crystal & symmetry & case & method & remark & formation energy [eV per atom] & experimental value \\
\hline
cubic TiGaRuIr & F$\bar{4}$3m, #216 & superlattice, 1/1 stacking & TPSS & doubtful: it includes the strain energy of another functional's geometry & -0.83 & - \\
TaAu4Ag & P4/mmm & - & GAM & - & 0.05 & - \\
Po$_2$Bi$_2$S & - & freestanding sheet & PET-MAD-S 1.6+D3(BJ) (machine-learned potential) & - & -0.20 & - \\
triclinic Zn$_2$SnPbPBi$_2$Sb & P1, #1 & superlattice, 2/2 stacking & PET-OMat-S (machine-learned potential) & - & 0.04 & - \\
monoclinic UAs$_2$O$_6$ & C2/m, #12 & - & rVV10 & - & -2.16 & - \\
tetragonal CoSnPb & P4/mbm, #127 & superlattice, 1/1 stacking & DFT-PBEsol & - & 0.08 & - \\
orthorhombic CoRhPt$_4$ & Cmmm, #65 & superlattice, 1/1 stacking & DFT-r2SCAN & - & -0.10 & - \\
orthorhombic Ag$_3$Sn & Imm2, #44 & - & rev-vdW-DF2 & doubtful: it includes the strain energy of another functional's geometry & 0.01 & Ag3Sn (Pmmn): formation enthalpy -18.76 kJ/mol (298.15 K, solid-state EMF at 327-427 K) \\